DFT results

Tb$_{3}$Mn$_{2}$C$_{6}$ (P6$_{3}$/m) by GGA-PBE → volume 12.9 Å³ per atom
ZrSnSe$_{4}$ (P-3m1), lattice parameters set to ZrSnS$_{4}$ values by r2SCAN+D3(BJ) (remark: without LO-TO splitting) → highest zone-center phonon frequency 286 cm⁻¹
L12 PdCu$_{3}$ (Pm-3m), -1% isotropic strain within the (111) plane by MEAM (force field) → lowest optical phonon at the zone centre (negative if imaginary) 127.0 cm⁻¹
TiNbS$_{3}$Se (P3m1) by rev-vdW-DF2 → formation energy -1.19 eV per atom
Fe5Co3Mn2 (P4/mmm) by PET-OMat-S (machine-learned potential) → formation energy 0.02 eV per atom
3R-WS$_{2}$, sheared by +2.4% between the [1-100] and [0001] axes by PET-OMAD-S+D3(BJ) (machine-learned potential) (remark: without LO-TO splitting) → highest zone-center phonon frequency 434 cm⁻¹ [measured: WS2 (P63/mmc): highest zone-centre phonon = 438 cm⁻¹ (at 300 K, by infrared reflectance, on a pressed pellet)]
AlBN2 (Pmc21), +1% uniaxial strain along [100] by CHGNet 0.3.0+D3(BJ) (machine-learned potential) → energy relative to the unstrained cell 0.828 meV/atom, uniaxial stress, positive in tension 3.386 GPa
La$_{2}$ScTiO$_{6}$ (P4/mmm), under 6 GPa pressure by r2SCAN meta-GGA (remark: doubtful) → largest spin moment on one atom 0.506 μB
SnSiO4 (Cmmm), at 6 GPa by SevenNet-0 (machine-learned potential) → volume 10.0 Å³ per atom
SrGaSb (R3) by GGA-PBEsol → formation energy -0.49 eV per atom
GaAl$_{3}$S$_{4}$ (I-42m) by PW91 (remark: doubtful: it includes the strain energy of another functional's geometry) → formation energy -0.48 eV per atom
C54-TiSi$_{2}$ by PW91 → density of states within about 0.2 eV of the Fermi level 0.375 states/eV per atom
LaIn$_{2}$N$_{3}$ (P-3m1), P-3m1 ordering, 17% unlike pairs by GGA-PBEsol → volume 14.3 Å³ per atom
NbCrC (P4/nmm) by DFT-LDA → density of states within about 0.2 eV of the Fermi level 0.565 states/eV per atom
tetragonal WO$_{3}$ (P4/nmm) by SevenNet-0 (machine-learned potential) (remark: without LO-TO splitting) → highest zone-center phonon frequency 955 cm⁻¹
CdF$_{2}$, isolated sheet, uniaxial Δa/a$_{0}$ = +0.8%, with a the shortest lattice vector by GGA-PBE (remark: doubtful) → hole mass (harmonic mean over directions) 1.885 m_e
SrMn2As2 (P-3m1), spins alternating (11-20) planes by GGA-PBEsol → volume 21.4 Å³ per atom
GeSn$_{5}$ (P3m1), uniaxial strain ε = -3% along [0001] by GGA-PBEsol → density of states within about 0.2 eV of the Fermi level 0.096 states/eV per atom, energy relative to the unstrained cell 7.084 meV/atom, uniaxial stress, positive in tension -2.168 GPa
CsTlAs2F12 (P-1), -1.2% biaxial strain in the (001) plane by GGA-PBE → lattice constant a 5.197 Å, lattice constant b 5.204 Å, lattice constant c 10.65 Å, density 4.221 g/cm³, mean distance to the nearest neighbour 1.944 Å, shortest distance from Tl to its first shell of neighbours 3.076 Å
LiNiO2 (I41/amd) by GGA-PBE (remark: doubtful) → largest spin moment on one atom 0.732 μB
SnSi$_{3}$C$_{2}$Ge$_{2}$ (Pmm2) by PET-MAD-S 1.6 (machine-learned potential) (remark: doubtful: it relaxed to a cell whose proportions differ from the given one's by over 8%) → bulk modulus 111 GPa
In2Ga2NSb3 (R3m) by PET-OMAD-S (machine-learned potential) → volume 26.8 Å³ per atom
YLuCl$_{6}$ (P-6) by GGA-PBEsol → volume 22.8 Å³ per atom
W$_{2}$S$_{3}$Te (Pmc2$_{1}$), uniaxial strain ε = -2.4% along [100] by PBE+D3(BJ) → static dielectric constant 13.5